crystal & symmetry & case & functional & remark & result & measured \\
\hline
cubic TiIrCoCu & F$\bar{4}$3m & constrained to the TiIrCoAl lattice & LDA & - & density of states within about 0.2 eV of the Fermi level 1.272 states/eV per atom; mean Fermi velocity 2.048 10⁵ m/s; spin polarisation near the Fermi level -25.13 %; largest spin moment on one atom 0.313 μB & - \\
tetragonal Hf$_3$Ge$_2$ & P4/mbm & biaxially strained by -3.6% in the (001) plane & r2SCAN & - & density of states within about 0.2 eV of the Fermi level 0.606 states/eV per atom; energy relative to the unstrained cell 47.23 meV/atom; mean in-plane stress, positive in tension -11.79 GPa & - \\
monoclinic Ir$_2$Sn$_2$SeS & Pc & +2.4% biaxial strain in (010), no Poisson relaxation & HSE06 & - & mean distance to the nearest neighbour 2.485 Å; shortest distance from S to its first shell of neighbours 2.366 Å; longest distance from S to its first shell of neighbours 2.721 Å & - \\
monoclinic arsenic monoselenide & P2$_1$/c & at p = 6 GPa & HSE06+D3(BJ) & - & theoretical band gap 1.07 eV & AsSe (amorphous) at ambient pressure: optical gap 2.0 eV (approximate) \\
Ag2MnSO6 & R3 & - & LAK & - & largest spin moment on one atom 2.897 μB & - \\
tetragonal Cd$_2$TiO$_4$ & P4$_3$22 & - & MACE-MPA-0 (machine-learned potential) & - & formation energy -2.05 eV per atom & - \\
trigonal V$_2$Pt$_3$S$_4$Se$_6$ & P3m1 & biaxially strained by +0.75% in the (0001) plane & r2SCAN+D3(BJ) & - & volume 20.0 Å³ per atom & - \\
rutile vanadium(IV) oxide & P4$_2$/mnm & +1.2% strain applied along the [110] axis & HSE06 & - & largest spin moment on one atom 1.024 μB & - \\
Ta4Co3Ir3Al6 & Fmm2 & Fmm2 order with 50% unlike pairs & PBEsol+DMFT & - & largest lasting moment of a d shell in the paramagnet 0.514 μB; largest instantaneous moment of a d shell 1.535 μB; mass enhancement of the quasiparticles 1.366 & - \\
2H delafossite copper(I) chromite & - & 90° spin spiral & HSE06 & - & theoretical band gap 3.18 eV & CuCrO2 (R-3m): band gap 3.2 eV \\
orthorhombic InGa$_3$P$_2$Sb$_2$ & Cmm2 & - & B3PW91 & - & theoretical band gap 0.81 eV & - \\
InGaAl3Sb5 & Cm & - & GAM & - & volume 32.4 Å³ per atom & - \\
La2InSi2 & C2/m & - & PET-OMAD-S (machine-learned potential) & - & volume 24.8 Å³ per atom & - \\
rhombohedral HfZrV$_2$N$_4$ & R3m & - & r2SCAN & - & lattice constant a 3.117 Å; lattice constant c 29.41 Å; density 8.609 g/cm³; mean distance to the nearest neighbour 2.145 Å & - \\
ilmenite lithium metaniobate & - & +2.25% strain applied along the [1$\bar{1}$00] axis & GLLB-SC & doubtful & mean electron effective mass 2.83 electron masses & - \\
β-CeZnPO & - & - & r2SCAN & - & density of states within about 0.2 eV of the Fermi level 0.310 states/eV per atom; spin polarisation near the Fermi level 99.42 %; largest spin moment on one atom 0.928 μB & - \\
orthorhombic V$_2$W$_3$O$_{12}$ & Pbcn & - & HSE06 & - & largest spin moment on one atom 1.611 μB & - \\
rhombohedral Ru$_3$PtAl$_4$ & R$\bar{3}$m & - & PBEsol & - & formation energy -0.82 eV per atom & - \\
orthorhombic BaCu$_2$GeS$_4$ & I222 & - & PBEsol+D3 & - & theoretical band gap 0.32 eV & BaCu2GeS4 (P3121): band gap 2.49 eV (UV-vis diffuse reflectance) \\
rhombohedral MgSn$_2$P$_2$ & R$\bar{3}$m & - & PET-MAD-S 1.6 (machine-learned potential) & - & bulk modulus 43 GPa & - \\
monoclinic Cs$_2$Se$_5$ & C2/m & - & LDA & - & volume 30.6 Å³ per atom & - \\
NdPd2Pb2 & I4/mmm & - & PBEsol & not the ground state & volume 24.1 Å³ per atom & - \\
rock-salt PbTe & Fm-3m & - & PBEsol & - & theoretical smallest direct gap 0.650 eV & smallest direct gap 0.32 eV (rocksalt, 300 K, direct) \\
C8H8N2O2 & C2/c & at 1.5 GPa & r2SCAN+D4 & - & volume 8.2 Å³ per atom & C8H8N2O2 (C2/c) at ambient pressure: volume 9.38 Å³/atom (133 K, diffraction) \\
orthorhombic TiIrSi & Pnma & - & PBEsol & - & density of states within about 0.4 eV of the Fermi level 0.640 states/eV per atom; shear modulus (Hill average) 111.0 GPa; Young's modulus (Hill average) 286.1 GPa; Poisson's ratio (Hill average) 0.289; longitudinal speed of sound in a polycrystal 6.000 km/s; transverse speed of sound in a polycrystal 3.267 km/s & - \\
B2 MnPd & - & +2.4% biaxial strain in (001), no Poisson relaxation & WC & not the ground state & density of states within about 0.2 eV of the Fermi level 0.546 states/eV per atom; mean Fermi velocity 5.152 10⁵ m/s; spin polarisation near the Fermi level -49.91 %; largest spin moment on one atom 3.840 μB; magnetocrystalline anisotropy (positive for an easy axis) 0.038 meV/atom; magnetocrystalline anisotropy per volume (positive for an easy axis) 0.400 MJ/m³ & unstrained MnPd (CuAuI type, P4/mmm): ordered moment 4.4 μB (for Mn, 298 K, neutron diffraction) \\
monoclinic Mg$_5$MnS$_6$ & C2/m & - & TASK & doubtful & mean electron effective mass 0.70 electron masses & - \\
orthorhombic TaWAs$_2$ & Imm2 & - & r2SCAN & - & elastic Debye temperature 396.4 K & - \\
trigonal RuCo$_6$Ag$_3$ & P3m1 & - & HSE06 & doubtful & formation energy 0.07 eV per atom & - \\
ZrVSnSe6 & P3m1 & - & HSE12 & - & net magnetic moment 0.11 μB per atom & - \\
monoclinic FePd$_2$Ni & P2/m & at p = 4 GPa & EAM (force field) & - & volume 12.9 Å³ per atom & - \\
Hf3FeRh2 & P4/mmm & -1.2% biaxial strain in the (001) plane & AM05 & - & theoretical band gap 0.00 eV & - \\